Computed values

When HfSnSiGeO8 (Imm2, orthorhombic) is calculated with SevenNet-0 (machine-learned potential), the Voigt–Reuss–Hill shear modulus is 111.9 GPa, the Young's modulus (Voigt–Reuss–Hill average) is 286.7 GPa, the Poisson's ratio (Voigt–Reuss–Hill average) is 0.281, the longitudinal sound speed in the polycrystalline material is 7.346 km/s, the polycrystalline shear wave velocity is 4.054 km/s and the Debye characteristic temperature from elastic data is 610.6 K.
When rhombohedral perovskite lanthanum aluminum oxide (-0.8% (0001) biaxial strain) is calculated with optB88-vdW (remark: doubtful), the directional harmonic mean hole mass ⟨1/m_h*⟩⁻¹ is 1.624 mₑ.
We ran PBE on ordered Sc0.5In0.5N (R-3m, rhombohedral) (+2% (0001) biaxial strain) and found that its static dielectric constant κ is 62.6.
When epsilon-InSe (P-6m2) is calculated with PET-OMat-S+D3(BJ) (machine-learned potential), the cell volume per atom is 29.3 Å³/atom.
When enargite Cu3AsS4 (+1% (001) biaxial strain) is calculated with HSE06, the theoretical band gap is 0.62 eV. When unstrained Cu3AsS4 (Pmn21) is measured, the band gap is 1.36 eV.
When MoSiC2 (P3m1) (+3% biaxial strain in the (10-10) plane) is calculated with r²SCAN (remark: without LO-TO splitting), the highest optical phonon frequency at Γ is 766 cm^-1.
When VWN2 (Imm2) (-1% uniaxial strain along [100]) is calculated with r²SCAN, the cell parameter a is 2.789 Å, the unit cell dimension b is 5.513 Å, the c-axis lattice parameter is 4.872 Å, the calculated density is 11.65 g/cm^3, the average nearest-neighbor distance is 2.120 Å and the shortest N nearest-neighbour distance is 2.120 Å.
When Fe3SbO7 (R3m, rhombohedral) is calculated with PBE (remark: doubtful), the average DOS within approximately ±0.4 eV of the Fermi level is 0.373 states/eV per atom.